compound	space group	system	theory	remark	result	measured
BeTe	F-43m	-0.75% uniaxial strain along [001]	hybrid DFT (HSE06)	-	calculated bandgap energy 2.6 eV	unstrained BeTe (zinc blende, F-43m): band gap = 2.8 eV (300 K, indirect, optical reflection)
GaAl3As2Bi2	P3m1	-	DFT (LDA)	-	E_f -0.1 eV per atom	-
InGaAl2P4	Amm2	+1% biaxial strain in the (001) plane, other dimensions held	TASK	-	calculated bandgap energy 2.2 eV	-
LaAcCs₂TeS₃	Pm	-	DFT (PBEsol)	doubtful	conduction-band effective mass 0.56 m_e	-
RuIrCaGe₂	I4̄m2	-	PBEsol+DMFT	-	max. long-lived d moment (PM state) 0.084 μ_B; max. d-shell μ_inst 1.425 μ_B; m*/m_band 1.071	-
Ba2ZnCdSn2	C2/m	-	DFT (r2SCAN)	doubtful: the cell and its end members may not have kept one structure	ΔE_mix vs. P63/mmc BaZnSn and P63/mmc BaCdSn 4.906 meV/atom	-
In2Al2NAs3	P-4m2	-	hybrid DFT (HSE06)	-	average volume per atom 22 Å^3/atom	-
CdV₂Cl₆	C2/m	-	DFT (LDA)	not the ground state	net spin moment 0.7 μB per atom	-
Al₂ScYN₄	C2/m	+2.4% isotropic strain within the (010) plane	DFT (PBEsol)	-	wavenumber of the lowest-lying optical phonon at the Brillouin zone centre (negative if imaginary) 161.7 cm⁻¹; ⟨ε∞⟩ 8.206; static refractive index n(0) averaged over directions 2.865	-
SnCu₂Zr	P6₃/mmc	-	DFT (PBEsol)	-	wavenumber of the lowest-lying optical phonon at the Brillouin zone centre (negative if imaginary) 93.92 cm⁻¹; ρab (phonon-limited, 300 K) 31.18 μΩ-cm; ρc (phonon-limited, 300 K) 31.50 μΩ-cm; λ 0.195; conduction-electron mean free path at room temperature 15.13 nm	-
Pb₂CaTeO₆	C2/m	-	DFT (PBEsol)	-	calculated bandgap energy 2.4 eV	-
GaS (gallium(II) sulfide)	Pnnm	+2% axial strain in the [100] direction	hybrid DFT (HSE06)	-	calculated direct gap Eg,dir 2.849 eV	unstrained GaS (hexagonal layered, P63/mmc): smallest direct gap = 3.1 eV
BiSnHgAs	I2₁2₁2₁	-	optB86b-vdW	doubtful: it includes the strain energy of another functional's geometry	ΔE_mix vs. I4̄2d HgSnAs₂ and I4̄2d HgSnBi₂ 23.80 meV/atom	-
AuZrBeLi	F4̄3m	-	PET-OMAD-S+D3(BJ) (machine-learned potential)	-	wavenumber of the lowest-lying optical phonon at the Brillouin zone centre (negative if imaginary) 189.2 cm⁻¹	-
ScK₃Cl₆	R3̄	-	hybrid DFT (HSE06)	-	wavenumber of the lowest-lying optical phonon at the Brillouin zone centre (negative if imaginary) 54.02 cm⁻¹	-
scheelite-type lutetium orthovanadate	I4₁/a	-	DFT (r2SCAN)	-	average volume per atom 11 Å^3/atom	LuVO4 (I41/amd): volume = 12.80 Å³/atom (298 K, diffraction)